Simulation summary

hexagonal ZrMoN2 [P-6m2] / DFT-r2SCAN / lattice parameter along the a axis: 3.641 Å / length of lattice vector c: 4.473 Å
SnSi5C6 [P3m1], B substituting for C (site 6 of 6), 1 in 24 / DFT-PBEsol / lattice parameter along the a axis: 3.154 Å / length of lattice vector c: 15.68 Å / average nearest-neighbor distance at the 4-coordinate dopant site: 2.048 Å / atomic volume change ΔΩ/Ω0: 0.429 %
Si2CSn [R3m] / DFT-PBE / lattice parameter along the a axis: 3.722 Å / length of lattice vector c: 18.39 Å
tetragonal PbSi4Ge5 [I-4m2] / DFT-PBE / lattice parameter along the a axis: 4.054 Å / length of lattice vector c: 29.05 Å / density ρ: 4.749 g cm⁻³ / nearest-neighbor distance averaged over all atoms: 2.469 Å / shortest nearest-neighbor distance: 2.438 Å
hexagonal NbWS4 [P-6m2], chlorine substituting for sulfur (next to 3 W), biaxial ε∥ = +3% on (0001), 6.25% Cl / PBE+D3(BJ) / lattice parameter along the a axis: 3.324 Å / length of lattice vector c: 11.81 Å / average nearest-neighbor distance at the 3-coordinate dopant site: 2.512 Å / atomic volume change ΔΩ/Ω0: -0.974 %
TaNbC2 [Pmm2], P substituting for C (next to 2 Nb and 4 Ta), 1 in 16 / DFT-PBEsol / lattice parameter along the a axis: 2.888 Å / unit-cell parameter b: 3.049 Å / length of lattice vector c: 5.284 Å / average nearest-neighbor distance at the 6-coordinate dopant site: 2.420 Å / atomic volume change ΔΩ/Ω0: 2.596 %
rhombohedral HgZn4Te5 [R3m], aluminum substituting for zinc (site 4 of 4), with 25% aluminum / DFT-PBE / lattice parameter along the a axis: 4.542 Å / length of lattice vector c: 53.65 Å / average nearest-neighbor distance at the 4-coordinate dopant site: 2.723 Å / atomic volume change ΔΩ/Ω0: 3.359 %
monoclinic WMoO6 [Pm] / rVV10 / lattice parameter along the a axis: 3.876 Å / unit-cell parameter b: 3.746 Å / length of lattice vector c: 7.290 Å / density ρ: 6.062 g cm⁻³ / nearest-neighbor distance averaged over all atoms: 1.791 Å / angle β between the conventional lattice vectors a and c: 103.4 deg
alpha-Sb2Te3, magnesium substituting for antimony, with 25% magnesium / r²SCAN+D3(BJ) / lattice parameter along the a axis: 4.244 Å / length of lattice vector c: 29.70 Å / average nearest-neighbor distance at the 6-coordinate dopant site: 2.952 Å / atomic volume change ΔΩ/Ω0: -5.554 %
orthorhombic Fe2OSe [Cmmm] / DFT-PBEsol / lattice parameter along the a axis: 5.423 Å / unit-cell parameter b: 5.439 Å / length of lattice vector c: 3.574 Å
monoclinic YSc2In2N5 [C2/m] / DFT-PBEsol / lattice parameter along the a axis: 10.68 Å / unit-cell parameter b: 3.288 Å / length of lattice vector c: 8.024 Å
orthorhombic TiFeB2 [Pmn21] / DFT-PBE (remark: not the ground state) / lattice parameter along the a axis: 3.017 Å / unit-cell parameter b: 5.583 Å / length of lattice vector c: 4.384 Å
cubic Ge [Ia-3] / DFT-PBEsol / lattice parameter along the a axis: 6.948 Å [expt.: a = 6.932 Å]
rhombohedral ZrTiC2 [R-3m], phosphorus substituting for carbon, with 25% phosphorus / DFT-PBE / lattice parameter along the a axis: 3.284 Å / length of lattice vector c: 16.59 Å / average nearest-neighbor distance at the 6-coordinate dopant site: 2.588 Å / atomic volume change ΔΩ/Ω0: 10.89 %
tetragonal SnSi4C5 [I-4] / DFT-PBEsol / lattice parameter along the a axis: 7.089 Å / length of lattice vector c: 4.499 Å
cubic Cs2PdI6 [Fm-3m], iridium substituting for palladium, site fraction 1/4 / DFT-PBEsol / lattice parameter along the a axis: 11.19 Å / average nearest-neighbor distance at the 6-coordinate dopant site: 2.668 Å / atomic volume change ΔΩ/Ω0: 0.955 %
HfZr [P-6m2], Ta substituting for Hf, 12.5% Ta / DFT-PBE / lattice parameter along the a axis: 3.194 Å / length of lattice vector c: 5.122 Å / average nearest-neighbor distance at the 12-coordinate dopant site: 3.146 Å / atomic volume change ΔΩ/Ω0: -1.221 %
Zr2CS MAX phase [P63/mmc] / DFT-PBEsol / lattice parameter along the a axis: 3.386 Å / length of lattice vector c: 12.11 Å / density ρ: 6.258 g cm⁻³ / nearest-neighbor distance averaged over all atoms: 2.395 Å / shortest nearest-neighbor distance: 2.308 Å [expt.: a = 3.4, c = 12.11 Å (hexagonal), density 6.2 g/cm³ (theoretical density from lattice parameters)]
monoclinic Hf5C2N3 [C2/m], boron substituting for nitrogen (site 1 of 2), site fraction 1/9 / DFT-PBE / lattice parameter along the a axis: 10.80 Å / unit-cell parameter b: 3.254 Å / length of lattice vector c: 7.971 Å / average nearest-neighbor distance at the 6-coordinate dopant site: 2.311 Å / atomic volume change ΔΩ/Ω0: 1.269 %
orthorhombic SrSnO3 [Imma] / DFT-PBEsol / lattice parameter along the a axis: 5.718 Å / unit-cell parameter b: 8.055 Å / length of lattice vector c: 5.773 Å
monoclinic Hg2ZnTe3 [C2] / DFT-r2SCAN / lattice parameter along the a axis: 7.397 Å / unit-cell parameter b: 4.868 Å / length of lattice vector c: 10.33 Å
orthorhombic CdZn3Se3Te [Pmm2] / DFT-PBE / lattice parameter along the a axis: 4.212 Å / unit-cell parameter b: 4.214 Å / length of lattice vector c: 11.96 Å
hexagonal ThAu2 [P6/mmm] / DFT-r2SCAN / lattice parameter along the a axis: 4.777 Å / length of lattice vector c: 3.451 Å / density ρ: 15.24 g cm⁻³ / nearest-neighbor distance averaged over all atoms: 2.923 Å / mean bond length at the Au site for 3-fold coordination: 2.758 Å [expt.: a = 4.747, c = 3.421 Å (diffraction)]
tetragonal SnSi7 [P-4m2], gallium substituting for silicon (site 3 of 4), site fraction 1/28 / DFT-PBE / lattice parameter along the a axis: 3.958 Å / length of lattice vector c: 11.34 Å / average nearest-neighbor distance at the 4-coordinate dopant site: 2.420 Å / atomic volume change ΔΩ/Ω0: 0.472 %